Computed values

| crystal | symmetry | system | theory | remark | result | experiment |
|---|---|---|---|---|---|---|
| nickel phosphorus trisulfide (NiPS3) | C2/m | (001) biaxial strain, ε = +1% | LDA | - | max. atomic spin moment m_s 0.931 Bohr magnetons; strain-induced change in total energy 2.225 meV/atom; average in-plane stress (tensile positive) 2.063 GPa | unstrained NiPS3 (monoclinic layered honeycomb, C2/m): ordered moment 1.05 μB (for Ni, quoted from earlier experiment) |
| dicobalt silicide (Co2Si) | P63/mmc | - | GFN1-xTB (tight binding) | - | average volume per atom 10.9 Å³/atom | Co2Si (Pnma): volume 10.89 Å³/atom (diffraction) |
| Sb2AlP3 | P-6m2 | - | PBE | - | DOS within ~0.2 eV of E_F 0.322 states/eV per atom | - |
| Mg4S2SeTe | P3m1 | - | PBE | - | computed band gap 1.43 eV | - |
| CoPtFeMn | P4mm | (100) biaxial strain, ε = -2.4% | PET-OMat-S (machine-learned potential) | - | average volume per atom 13.1 Å³/atom | - |
| chromium(II) orthosilicate (Cr2SiO4) | Fddd | +3% uniaxial strain parallel to [001] | PBE | - | max. atomic spin moment m_s 2.776 Bohr magnetons; strain-induced change in total energy 7.728 meV/atom; uniaxial stress (tension positive) 7.601 GPa | - |
| Al2Cu2Se3Te | C2 | - | PBE | - | harmonic mean of the directional hole effective masses 0.300 m0 | - |
| AuSbS2 | R-3m | - | PBE | - | average volume per atom 21.1 Å³/atom | - |
| MoWS3Se | Pm | - | r2SCAN+D3(BJ) | - | average W-site bond length (6 nearest neighbors) 2.423 Å | - |
| Cu4Pt | R-3m | - | MEAM (force field) | - | average volume per atom 12.7 Å³/atom | - |
| ZnCdMg2Se4 | Pm | +1% uniaxial strain parallel to [100] | r2SCAN+D3(BJ) | - | strain-induced change in total energy 0.560 meV/atom; uniaxial stress (tension positive) 0.709 GPa | - |
| PtCdCl6 | R-3m | - | PBE+D3(BJ) | - | theoretical density 3.702 g/cc; average distance from each atom to its closest neighbor 2.382 Å; cell parameter a 11.03 Å; c-axis length 6.646 Å; average distance from the Cl site to the atoms in its nearest-neighbour shell 2.340 Å | - |
| Ru9Nb2Ta | P4/mmm | -1.6% uniaxial strain parallel to [110] | PBE | - | average volume per atom 14.7 Å³/atom | - |
| HfGe4SiN8 | C2/m | - | PET-OMat-S (machine-learned potential) | without LO-TO splitting | top zone-centre optical mode 824 cm^-1 | - |
| Hf2CN | R-3m | - | LDA | - | E_f -1.68 eV per atom | - |
| YGa2 | P6/mmm | - | PBE | - | DOS within ~0.2 eV of E_F 0.419 states/eV per atom; Fermi-surface average of v_F 6.412 10⁵ m/s | - |
| SnMnBO4 | Pnma | - | PBE+U | - | E_f -2.22 eV per atom | - |
| rock-salt LiBr | Fm-3m | - | HSE06@PBE | - | computed min. direct gap 6.161 eV | band gap 7.6 eV (rock salt, mostly low-temperature values) |
| rock-salt ZrN | Fm-3m | - | PBEsol | - | DOS within ~0.2 eV of E_F 0.326 states/eV per atom; Hill shear modulus 161.9 GPa; VRH Young's modulus 404.9 GPa; C11 589.5 GPa; C12 110.1 GPa; C44 124.0 GPa | shear modulus 160 GPa, Young's modulus 510 GPa (fcc), C11 471 GPa (rock salt), C12 88 GPa (295 K, neutron scattering), C44 138 GPa (295 K, neutron scattering) |
| PbCdMg2 | Pmm2 | ε_biax = -3% in the (100) plane, all other strains zero | MACE-MPA-0 (machine-learned potential) | - | strain-induced change in total energy 11.51 meV/atom; average in-plane stress (tensile positive) -2.691 GPa | - |
| Cd4S3Se | P3m1 | (0001) biaxial strain, ε = -0.5% | PBE | - | minimum optical phonon frequency ω_min at the Γ point (imaginary modes negative) 30.67 cm^-1 | - |
| HgEuSe2 | Pmc21 | - | PBE+U | - | average volume per atom 29.1 Å³/atom | - |
| Mg3SSeTe | P3m1 | - | PW91 | - | computed band gap 1.42 eV | - |
| GaIn5PAs5 | P3m1 | (0001) biaxial strain, ε = +1.5% | PBEsol | doubtful: the gap is so narrow that the bands may be crossed or inverted | computed band gap 0.04 eV | - |